Computed values

Compound; Space group; Case; experiment; Functional; Remark; top zone-centre optical mode [cm⁻¹]
Ba2AuN; R-3m; -; -; PET-OMat-S (machine-learned potential); without LO-TO splitting; 311
rutile GeO2; P4_2/mnm; [001], [110] shear strain component = +1.5%; unstrained GeO2 (rutile-type, P42/mnm): highest zone-centre phonon 873 cm⁻¹ (300 K, micro-Raman spectroscopy); SevenNet-l3i5+D3(BJ) (machine-learned potential); without LO-TO splitting; 813
Rb2AuAs; Cmcm; -; -; DFT (r2SCAN); without LO-TO splitting; 204
AuSnSb; P3m1; -; -; DFT (r2SCAN); without LO-TO splitting; 127
BaSrPdGa; R3m; -; -; PET-MAD-S 1.6 (machine-learned potential); without LO-TO splitting; 165
GaAlN2; P4/mmm; uniaxially strained by +3% along [100], zero transverse strain; -; DFT (PBEsol); without LO-TO splitting; 629
SnCdTe2; P3m1; biaxially strained by -1.5% in the (0001) plane; -; r2SCAN+rVV10; without LO-TO splitting; 177
Cs2SrSn2Se2S2; C2/m; -; -; DFT (PBEsol); without LO-TO splitting; 280
LaHg3Al; I4mm; same cell size and shape as LaZn3Al; -; DFT (r2SCAN); without LO-TO splitting; 425
Cd2Be2SSe3; P3m1; -; -; PET-OMAD-S (machine-learned potential); without LO-TO splitting; 587
B2Ga2Al3As7; R3m; -; -; DFT (r2SCAN); without LO-TO splitting; 634
Ga5As4Sb; I-4m2; -; -; DFT (PBEsol); without LO-TO splitting; 267
LaIrGa5; P4/mmm; -; -; DFT (r2SCAN); without LO-TO splitting; 223
SrCaO2; R-3m; -; -; DFT (r2SCAN); without LO-TO splitting; 457
CaZrO3; R-3c; on the lattice of SrZrO3; -; r2SCAN+D3(BJ); without LO-TO splitting; 744
Ga2Al5As2Sb5; R3m; uniaxial strain ε = +2.4% along [0001]; -; DFT (PBEsol); without LO-TO splitting; 345
Sc4GaC2Sb; P-6m2; -; -; MACE-MPA-0 (machine-learned potential); without LO-TO splitting; 442
LaCoAl5; P4/mmm; -; -; optB88-vdW; without LO-TO splitting; 369
Mg2CdSc6Zn3; Cmmm; -; -; PET-OMat-S (machine-learned potential); without LO-TO splitting; 252
zinc-blende BeTe; -; [110], [001] shear strain component = +1.5%; BeTe (F-43m): highest zone-centre phonon 461 cm⁻¹ (film, Raman scattering); DFT (r2SCAN); without LO-TO splitting; 461
InAl4As4P; R3m; -; -; DFT (r2SCAN); without LO-TO splitting; 438
Ti2NbV2Fe; C2/m; biaxially strained by -1.5% in the (100) plane; -; DFT (r2SCAN); without LO-TO splitting; 389
Si7C; Pm; same cell size and shape as Ge7C; -; hybrid DFT (HSE06); without LO-TO splitting; 626
GaAlAsBi; Pmc2_1; -; -; DFT (r2SCAN); without LO-TO splitting; 346